DFT results

Crystal	Symmetry	System	Method	Result	expt.
CuAu-ordered In0.5Ga0.5P	-	-	HSE	calculated smallest direct gap 1.800 eV	In0.5Ga0.5P (alloy, F-43m): band gap 1.9 eV (298 K, direct, random alloy (disordered Ga/In))
Ag2HgSnS2Se2	Fmm2	-2.4% isotropic strain within the (001) plane	HSE	calculated smallest direct gap 0.678 eV; energy relative to the unstrained cell 5.005 meV/atom; mean in-plane stress, positive in tension -1.233 GPa	-
Rb3InH6	Fm-3m	cell parameters taken from Rb3RhH6	DSH	calculated smallest direct gap 5.408 eV	-
foordite tin niobate	-	uniaxial strain ∥ [100]: -3.6%	DD-RSH-CAM	calculated smallest direct gap 2.909 eV	-
K2NiF4-type Ba2ZrO4	-	-	HSE	calculated smallest direct gap 4.807 eV	-
Ba2CN2Cl2	C2/m	-	GGA-PBEsol	calculated smallest direct gap 4.253 eV	-
α-PbO2-type germanium oxide	Pbcn	-	rev-vdW-DF2+U	calculated smallest direct gap 2.114 eV	GeO2 (rutile, P42/mnm): optical gap 5.35 eV (direct-allowed transition)
AgSnGaF6	P312	at p = 15 GPa	DFT-LDA	calculated smallest direct gap 2.280 eV	-
magnesium peroxide	Immm	-	r2SCAN+D3(BJ)+SOC	calculated smallest direct gap 3.653 eV	MgO2 (Pa-3): optical gap 4.41 eV (nanostructure, UV-Vis absorption)
In2Ga4NP4As	P1	-	GGA-PBEsol	calculated smallest direct gap 0.234 eV	-
B2NP	I-42d	uniaxial strain ∥ [100]: -1%	r2SCAN-L	calculated smallest direct gap 2.653 eV	-
LaYO2Te	I4mm	-	SCAN+rVV10	calculated smallest direct gap 2.667 eV	-